Simulation summary

Q: What does PBEsol give for ScNaTe2 [P63/mmc, no. 194]?
A: The mean atomic volume is 28 Å³ per atom.

Q: What does SevenNet-0 (machine-learned potential) give for CoMnTi6 [I4/mmm, no. 139] (under 1.5 GPa)?
A: The mean atomic volume is 15 Å³ per atom.

Task: estimate the PET-OMat-S (machine-learned potential) result for LaRuPbSi [P21/m] (+2% uniaxial strain along [010]).
Answer: mean atomic volume 23 Å³ per atom

Task: estimate the r2SCAN result for alpha-Ga4GeO8 [C2/m, no. 12] (-1.5% [010] uniaxial strain).
Answer: mean atomic volume 11 Å³ per atom
In experiments on unstrained Ga4GeO8 (C2/m), the volume is 10.84 Å³/atom (diffraction).

Q: What does PBEsol give for Ru4RhHf5 [P4/mmm, no. 123]?
A: The mean atomic volume is 17 Å³ per atom.

Q: What does PBEsol give for CdCaPH [P63mc, no. 186]?
A: The mean atomic volume is 18 Å³ per atom.

Q: What does HSE06+D3 give for C5FeO5 [C2/c, no. 15] (under 0.5 GPa)?
A: The mean atomic volume is 15 Å³ per atom.
In the lab, C5FeO5 (C2/c) at ambient pressure shows a volume of 16.01 Å³/atom (diffraction).

Q: What does HSE06 give for AlPSSe3 [P1]?
A: The mean atomic volume is 26 Å³ per atom.

Q: What does r2SCAN give for PtN2 [Pa-3, no. 205] (+1.5% [001] uniaxial strain)?
A: The mean atomic volume is 9 Å³ per atom.

Task: estimate the rev-vdW-DF2 result for Sn2Nb2S7Se [P3m1, no. 156].
Answer: mean atomic volume 21 Å³ per atom

Q: What does r2SCAN give for ZnPtCu3 [C2/c, no. 15]?
A: The mean atomic volume is 13 Å³ per atom.

Q: What does r2SCAN give for MgTlSbBr6 [P-31c, no. 163]?
A: The mean atomic volume is 35 Å³ per atom.

Q: What does WC give for Bi2ScKO6 [R3, no. 146]?
A: The mean atomic volume is 15 Å³ per atom.

Task: estimate the r²SCAN+D3(BJ) result for C17H15NO4 [P1, no. 1] (biaxially strained by -2% in the (001) plane).
Answer: mean atomic volume 9 Å³ per atom
As measured, unstrained C17H15NO4 (P1) has a volume of 10.02 Å³/atom (293 K, diffraction).

Task: estimate the PBEsol result for RuNiSmGe2 [I-4m2, no. 119].
Answer: mean atomic volume 17 Å³ per atom

Q: What does r2SCAN give for U4B3C5 [Pmm2, no. 25] (+2.4% [100] uniaxial strain)?
A: The mean atomic volume is 12 Å³ per atom.

Task: estimate the PBEsol result for Au3Pt4Cr [I4/mmm, no. 139].
Answer: mean atomic volume 15 Å³ per atom

Task: estimate the BEEF-vdW result for In2Cu9Ge [P4/mmm, no. 123] (biaxially strained by +2% in the (110) plane).
Answer: mean atomic volume 15 Å³ per atom

Task: estimate the r2SCAN result for UCo2Ni2In [Pm].
Answer: mean atomic volume 14 Å³ per atom

Task: estimate the r2SCAN result for NiMoNb2Ti2 [P4mm, no. 99] (biaxially strained by +3% in the (110) plane).
Answer: mean atomic volume 16 Å³ per atom

Q: What does WC give for AgPt3 [Pmm2, no. 25]?
A: The mean atomic volume is 16 Å³ per atom.
As measured, AgPt3 (Pm-3m) has a volume of 14.83 Å³/atom (diffraction).

Task: estimate the r2SCAN result for Cd2SrAs2 [P-3m1, no. 164] (+1.6% [0001] uniaxial strain).
Answer: mean atomic volume 26 Å³ per atom

Task: estimate the PBEsol result for Mg3GaSn4 [Pmmm] (-1% biaxial strain in the (001) plane).
Answer: mean atomic volume 23 Å³ per atom

Q: What does PBEsol give for Ca3Cd2As4 [C2/m]?
A: The mean atomic volume is 23 Å³ per atom.

Task: estimate the rVV10 result for C4H4TlI3N2 [P-1, no. 2] (+0.75% [010] uniaxial strain).
Answer: mean atomic volume 20 Å³ per atom

Q: What does HSE06 give for SnO2 [Fd-3m, no. 227] (-1.2% [110] uniaxial strain)?
A: The mean atomic volume is 15 Å³ per atom.
In experiments on unstrained SnO2 (P42/mnm), the volume is 11.91 Å³/atom (diffraction).

Q: What does HSE06 give for Pb2YNbO6 [C2/m] (+2.4% biaxial strain in the (001) plane)?
A: The mean atomic volume is 15 Å³ per atom.

Task: estimate the r2SCAN result for orthorhombic NiTiSi [Pnma, no. 62].
Answer: mean atomic volume 13 Å³ per atom
When it is measured, the volume is 13.19 Å³/atom (diffraction).

Task: estimate the PBEsol result for TaGe [Immm, no. 71].
Answer: mean atomic volume 17 Å³ per atom

Q: What does HSE06 give for Al3Ir [P63/mmc, no. 194]?
A: The mean atomic volume is 15 Å³ per atom.

Q: What does PBEsol give for Pb5Mg2S5Se2 [Cm, no. 8]?
A: The mean atomic volume is 24 Å³ per atom.

Q: What does EAM (force field) give for NiMo4W [P3m1, no. 156]?
A: The mean atomic volume is 17 Å³ per atom.